Task: estimate the r2SCAN+rVV10 result for AuTe₂Cl (space group No. 63).
Answer: average volume per atom 26.7 Å^3/atom
When AuTe2Cl (Cmcm) is measured, the volume is 26.16 Å³/atom (diffraction).

Q: What does r2SCAN+rVV10 give for Ruddlesden–Popper LiLaTiO₄?
A: The average volume per atom is 12.2 Å^3/atom.
In the lab, it shows a volume of 12.28 Å³/atom (diffraction).

Q: What does r2SCAN give for Ba₂Pb₂Pa₂O₁₁ (space group No. 65)?
A: The average volume per atom is 17.0 Å^3/atom.

Task: estimate the PBEsol result for CsNa₂Pb₂Cl₇ (space group No. 139).
Answer: average volume per atom 30.3 Å^3/atom

Task: estimate the PBE result for DyBO₃ (dysprosium borate) (space group No. 19).
Answer: average volume per atom 10.4 Å^3/atom

Task: estimate the r2SCAN+rVV10 result for simple hexagonal silicon (space group No. 191).
Answer: average volume per atom 14.9 Å^3/atom
Measurements on Si (Fd-3m) find a volume of 20.02 Å³/atom (diffraction).

Task: estimate the r2SCAN result for CoTl₈O (space group No. 166).
Answer: average volume per atom 25.8 Å^3/atom

Task: estimate the r2SCAN result for Li₃Ni₅Si₂ (space group No. 166).
Answer: average volume per atom 10.4 Å^3/atom

Q: What does PBE give for IrPb (space group No. 194)?
A: The average volume per atom is 21.7 Å^3/atom.
When it is measured, the volume is 19.21 Å³/atom (diffraction).

Q: What does HSE06 give for chalcopyrite magnesium silicon nitride (space group No. 122)?
A: The average volume per atom is 10.5 Å^3/atom.

Task: estimate the r2SCAN+rVV10 result for La(NH₂)Te (space group No. 62).
Answer: average volume per atom 18.9 Å^3/atom

Q: What does r2SCAN give for KNbO3 (space group R-3)?
A: The average volume per atom is 15.2 Å^3/atom.
In the lab, KNbO3 (P4mm) shows a volume of 12.98 Å³/atom (diffraction).

Task: estimate the r2SCAN+U result for CaCo₄O₅ (space group No. 12).
Answer: average volume per atom 10.4 Å^3/atom

Q: What does r2SCAN give for Th2Te5Se (space group Pmmn)?
A: The average volume per atom is 36.7 Å^3/atom.

Q: What does HSE06 give for K₂Cu₃P₂ (space group No. 166)?
A: The average volume per atom is 27.0 Å^3/atom.

Task: estimate the PBE result for CaSiF₆ (calcium fluorosilicate) (space group No. 148).
Answer: average volume per atom 15.4 Å^3/atom